Within DFT (PBEsol), Zn$_{2}$Ba$_{3}$As$_{4}$ (No. 12) is found to have a V/N of 27.0 Å^3/atom. Measurements on it find a volume of 28.08 Å³/atom (296 K, diffraction). MnP-type palladium monosilicide (-2% biaxial strain in the (001) plane) was studied in optB88-vdW, where its V/N equals 15.1 Å^3/atom. Experiment gives unstrained PdSi (Pnma) a volume of 14.65 Å³/atom (diffraction). ScAlSn (I4/mmm) was studied in DFT (PBEsol), where its minimum optical phonon frequency ω$_{min}$ at the Γ point (imaginary modes negative) equals 72.66 1/cm. wurtzite boron phosphide was studied in DFT (PBEsol) (remark: without LO-TO splitting), where its ω$_{max}$(Γ) equals 807 1/cm. When BP (zinc blende, F-43m) is measured, the highest zone-centre phonon is 794 cm⁻¹ (300 K, Raman scattering). NbSrO$_{3}$ (No. 140) was studied in SevenNet-0 (machine-learned potential), where its ΔE$_{f}$ equals -2.79 eV/atom. AgNaF$_{2}$ (No. 11) was studied in DFT (PBEsol), where its Hill-averaged shear modulus G$_{H}$ equals 16.80 GPa, its Young's modulus E in the Hill approximation equals 46.28 GPa, its ν$_{H}$ equals 0.378, its polycrystalline P-wave velocity equals 4.024 km s⁻¹, its polycrystalline transverse sound velocity equals 1.784 km s⁻¹ and its Debye temperature from elastic constants equals 253.1 K. Within PET-OMat-S (machine-learned potential), PtPdMg$_{2}$Sr$_{2}$Si$_{4}$ (No. 21) is found to have a minimum optical phonon frequency ω$_{min}$ at the Γ point (imaginary modes negative) of 78.79 1/cm. Hf2CN (Pmma) (on the lattice of Nb2CN) was studied in HSEsol, where its calculated band-gap energy equals 0.00 eV. HgBiOS (C2) was studied in DFT (PBEsol), where its V/N equals 20.8 Å^3/atom. Bi$_{2}$SnGa$_{4}$Se (No. 121) was studied in DFT (r2SCAN), where its D$_{calc}$ equals 6.303 g cm⁻³, its average nearest-neighbor distance ⟨d$_{NN}$⟩ equals 2.641 Å, its lattice parameter a equals 6.175 Å, its c lattice constant equals 12.36 Å and its mean bond length between the Bi site and its 4 nearest neighbours equals 2.722 Å. NbTiGe (No. 139) was studied in PET-OMat-S (machine-learned potential), where its Hill-averaged shear modulus G$_{H}$ equals 51.42 GPa, its Young's modulus E in the Hill approximation equals 137.3 GPa, its elastic constant C$_{11}$ equals 188.0 GPa, its elastic constant C$_{12}$ equals 146.9 GPa, its elastic constant C$_{13}$ equals 72.22 GPa and its elastic constant C$_{33}$ equals 296.1 GPa. Within HSE06+D3(BJ), HSbS$_{2}$ (No. 12) is found to have a calculated band-gap energy of 1.88 eV.